Calculated properties

Calculations on the C_N defect (next to 3 Si) in Ge3Si3N8 in P-6 (with 12.5% carbon) with HSE06 (remark: doubtful) yield a calculated widest gap near the Fermi level of 1.229 eV, a net spin moment of the cell of 0.200 μB and a largest spin moment on one atom of 0.091 μB.

With PBEsol, we obtain for a (001)-oriented tetragonal WSi2 surface in I4/mmm (15.6 Å slab) a mean distance to the nearest neighbour of 2.566 Å, a distance between the film's outermost nuclei of 14.19 Å and a shortest distance between two atoms of 2.529 Å.

Calculations on a (110)-oriented zinc-blende SnC surface (H-passivated thin film, t = 9.0 Å) with HSE06@PBE yield an electron affinity of 2.4 eV.

With LDA, we obtain for CoZnAsBr in R3m a volume of 19 Å³/atom.

With PBEsol, we obtain for Hf2CO in R-3m a volume of 12 Å³/atom.

Calculations on In substituting for Zn (site 4 of 5) in ZnO in R3m (20% In) with PBE yield a calculated gap between filled and empty levels of 0.000 eV.

Calculations on Zn6SSe5 in P3m1 with HSE06@PBE yield a calculated widest gap near the Fermi level of 2.467 eV and a calculated gap between filled and empty levels of 2.467 eV.

With r2SCAN, we obtain for the V_O⁰ defect in AuInO2 in R-3m (cell size N_atoms = 28) a mean outward shift of the defect site's first shell of neighbours of -0.267 Å and a largest shift of a host atom of 0.906 Å.

Calculations on Li2Ga2TeSe3 in Fmm2 with PET-OMat-S (machine-learned potential) yield a shear modulus (Hill average) of 17.27 GPa, a Young's modulus (Hill average) of 44.49 GPa, a highest zone-centre vibration of the computed cell of 345.2 cm⁻¹, an energy of mixing from LiGaSe2 and LiGaTe2 in the P-4m2 structure of 8.493 meV/atom, a Poisson's ratio (Hill average) of 0.288 and a longitudinal speed of sound in a polycrystal of 3.693 km/s.

With PBEsol, we obtain for a (010)-oriented PbSi2Ge3 surface in Imm2 (18.4 Å slab) a work function of 4.7 eV.

Calculations on the In_Al⁰ defect (next to 2 As, 2 P and 2 Sb) in Al3InPAs2Sb in Amm2 (cell size N_atoms = 32) with r2SCAN yield a mean outward shift of the defect site's first shell of neighbours of 0.137 Å and a largest shift of a host atom of 0.174 Å.

With HSEsol, we obtain for a (0001)-oriented Rh2S3 surface in R-3c (10.6 Å slab) a calculated band gap of 1.0 eV. When bulk Rh2S3 (orthorhombic, Pbcn) is measured, the band gap is 0.8 eV (thermal gap).

With PET-OMat-S (machine-learned potential), we obtain for K3AgCrSeO8 in P3m1 a volume of 17 Å³/atom.

Calculations on FeSi-type RuSi in P2_13 with r²SCAN+D3(BJ)-ATM yield a volume of 13 Å³/atom.

With PBE, we obtain for FeAl2O4 in Fd-3m a lattice constant a of 8.208 Å. Measurements on it find a = 8.12 Å (H1_1 (spinel type), diffraction).

With PBE, we obtain for CsTlSnF6 in P3m1 (remark: doubtful) a mean electron effective mass of 1.53 m_e.

With PBEsol, we obtain for cubic K2CrF6 in Fm-3m a largest spin moment on one atom of 1.884 μB.

With HSE06@PBE, we obtain for the (10-10) surface of wurtzite SiGe in P63mc (16.9 Å film, hydrogen-capped) an electron affinity of 3.4 eV.

With PBE, we obtain for a two-dimensional structure of WS2 in P6_3/mmc (5 monolayers) an electron affinity of 3.9 eV. When WS2 (R3m) is measured, the electron affinity is 3.62 eV (film, 1 layer, inverse photoemission with UPS).

Calculations on a neutral S-on-Te antisite in WSTe in P-6m2 (under -1.2% of biaxial strain in the (0001) plane, 24-atom cell, from the pure elements) with LDA (remark: doubtful: it includes the strain energy of another functional's geometry) yield a formation energy of -2.2 eV.

Calculations on a (001)-oriented film of ZrC (approximately 9 Å thick, with Nb on the outermost Zr sites) with PBE yield a work function of 3.9 eV.

With WC, we obtain for a (100)-oriented W2MoSi6 surface in Fmmm (4.5 Å slab) a density of states within about 0.2 eV of the Fermi level of 0.575 states/eV per atom.

Calculations on AgAlS2 in P3m1 with B3LYP (remark: doubtful: the step to a band edge, which was taken from another method's bands, may not hold here) yield a calculated widest gap near the Fermi level of 3.310 eV and a calculated gap between filled and empty levels of 3.310 eV. In experiments on AgAlS2 (I-42d), the band gap is 3.13 eV (single crystal, room-temperature gap).

Calculations on a (010)-oriented HfZr2TiN2 surface in Amm2 (11.4 Å slab) with optB88-vdW (remark: doubtful: it includes the strain energy of another functional's geometry) yield a surface energy of 2.5 J/m2.